MoP (P-6m2), +0.8% uniaxial strain along [1-100] by rVV10 (remark: without LO-TO splitting) → highest-frequency Γ mode without LO–TO splitting 387 cm^-1 [experimental value: unstrained MoP (P-6m2): highest zone-centre phonon 409 cm⁻¹ (single crystal, Raman at room temperature)]
TiAuAl (P-6m2) by MACE-MPA-0 (machine-learned potential) (remark: without LO-TO splitting) → highest-frequency Γ mode without LO–TO splitting 314 cm^-1
K2CdTe2 (Ibam) by DFT (r2SCAN) (remark: without LO-TO splitting) → highest-frequency Γ mode without LO–TO splitting 158 cm^-1
ZrTiPd (P4/nmm) by DFT (PBEsol) (remark: without LO-TO splitting) → highest-frequency Γ mode without LO–TO splitting 294 cm^-1
Hg2Mg4SeTe5 (P3m1) by SOGGA (remark: without LO-TO splitting) → highest-frequency Γ mode without LO–TO splitting 295 cm^-1
Ni2B (I4/mcm) by HISS (remark: without LO-TO splitting) → highest-frequency Γ mode without LO–TO splitting 465 cm^-1
Sc2O2S (P-3m1) by WC (remark: without LO-TO splitting) → highest-frequency Γ mode without LO–TO splitting 507 cm^-1
CsKBrI (R3m), -1% uniaxial strain along [0001] by DFT (PBEsol) (remark: without LO-TO splitting) → highest-frequency Γ mode without LO–TO splitting 111 cm^-1
CsNaMg2As2 (P4mm) by DFT (PBEsol) (remark: without LO-TO splitting) → highest-frequency Γ mode without LO–TO splitting 297 cm^-1
K2LaBiS4 (P2/m) by DFT (r2SCAN) (remark: without LO-TO splitting) → highest-frequency Γ mode without LO–TO splitting 259 cm^-1
GeS2 (P3121), +0.75% (0001) biaxial strain by HISS (remark: without LO-TO splitting) → highest-frequency Γ mode without LO–TO splitting 441 cm^-1
zeta′-Au5Sn by DFT (LDA) (remark: without LO-TO splitting) → highest-frequency Γ mode without LO–TO splitting 164 cm^-1